Simulation summary

Within PET-OMat-S (machine-learned potential), V<sub>8</sub>Cr (I4/mmm, No. 139) is found to have a volume of 13.2 Å³ per atom.

Ba<sub>3</sub>IrO<sub>6</sub> (Fm-3m, No. 225) was studied in r2SCAN-L, where its volume equals 17.2 Å³ per atom.

bcc antimony was studied in GGA-PBEsol, where its volume equals 25.9 Å³ per atom. Measurements on Sb (R-3m) find a volume of 29.99 Å³/atom (78 K, diffraction).

PbPdBN (P4/nmm, No. 129) was studied in r²SCAN, where its volume equals 15.0 Å³ per atom.

Ti<sub>4</sub>O<sub>5</sub> (I4/m, No. 87) (biaxially strained by -1% in the (100) plane) was studied in MS-B86bl, where its volume equals 10.2 Å³ per atom.

Within GGA-PBEsol, Ba2FePbO6 (Fm-3m) (at 3 GPa) (remark: not the ground state) is found to have a volume of 13.5 Å³ per atom.

Within HSE, Nb2VNi (Ama2) (-0.8% uniaxial strain along [010]) is found to have a volume of 14.8 Å³ per atom.

Within LDA, BaSrHg<sub>2</sub>P<sub>2</sub> (P-3m1, No. 164) is found to have a volume of 25.2 Å³ per atom.

Within LDA, MgHgS<sub>2</sub> (C2/c, No. 15) is found to have a volume of 19.6 Å³ per atom.

Co<sub>2</sub>Sn<sub>3</sub>Pb (Fmm2, No. 42) was studied in optB86b-vdW, where its volume equals 18.8 Å³ per atom.

Co<sub>6</sub>HfZrTiSi<sub>6</sub> (Fmm2, No. 42) was studied in HSE03, where its volume equals 12.9 Å³ per atom.

carbon diselenide (P4<sub>2</sub>/mnm, No. 136) was studied in HSE06+D3 (remark: doubtful: it relaxed to a cell whose proportions differ from the given one's by over 8%), where its volume equals 35.6 Å³ per atom.

Within MACE-MPA-0 (machine-learned potential), InMn2Rh3 (P4/mmm) is found to have a volume of 15.1 Å³ per atom.

Within GGA-PBEsol, Fe<sub>6</sub>InGe (P4/mmm, No. 123) is found to have a volume of 12.4 Å³ per atom.

Within r2SCAN+D3(BJ), As<sub>2</sub>S<sub>2</sub>Te (R3m, No. 160) is found to have a volume of 22.5 Å³ per atom.

SnPb<sub>2</sub>TeO<sub>4</sub>Br<sub>2</sub> (Amm2, No. 38) (biaxially strained by -2.4% in the (100) plane) was studied in r2SCAN+SOC, where its volume equals 19.6 Å³ per atom.

alpha-alane (AlH<sub>3</sub>) (under an applied pressure of 5 GPa) was studied in MACE-MPA-0 (machine-learned potential), where its volume equals 8.1 Å³ per atom. In the lab, AlH3 (Pnnm) at ambient pressure shows a volume of 9.52 Å³/atom (293 K, diffraction).

YIrGe<sub>2</sub> (Cmcm, No. 63) (under an applied pressure of 6 GPa) was studied in HSEsol, where its volume equals 18.1 Å³ per atom.

MgNb<sub>2</sub>Pt<sub>9</sub> (P4/mmm, No. 123) was studied in SevenNet-l3i5 (machine-learned potential), where its volume equals 16.0 Å³ per atom.

Within HSE, Ti<sub>4</sub>CoNi<sub>8</sub>Al<sub>3</sub> (P4/mmm, No. 123) (under an applied pressure of 8 GPa) (remark: doubtful) is found to have a volume of 12.1 Å³ per atom.

ZrVMo<sub>2</sub>N<sub>4</sub> (P2/m, No. 10) (P2/m ordering, 22% unlike pairs) was studied in PET-OMAD-S (machine-learned potential), where its volume equals 10.0 Å³ per atom.

Within GGA-PBEsol, NiAs-type BaO (P63/mmc) is found to have a volume of 20.2 Å³ per atom.

Within GGA-PBEsol, Ti<sub>3</sub>NbW<sub>2</sub>Ag<sub>2</sub> (Pmm2, No. 25) (under an applied pressure of 3 GPa) is found to have a volume of 16.1 Å³ per atom.

Within r²SCAN, Sc<sub>2</sub>PdSi<sub>2</sub> (C2/m, No. 12) (uniaxial strain ∥ [001]: +1.2%) is found to have a volume of 17.4 Å³ per atom.